First-principles data

We ran SCAN on Zn2NCl (space group P-4m2, no. 115) and found that its calculated minimum direct energy gap is 0.900 eV. Measurements on Zn2NCl (Pna21) find a band gap of 3.21 eV.
When InGa2As2Sb (space group Imm2, no. 44) is calculated with DFT (LDA), the bulk elastic modulus is 61 GPa.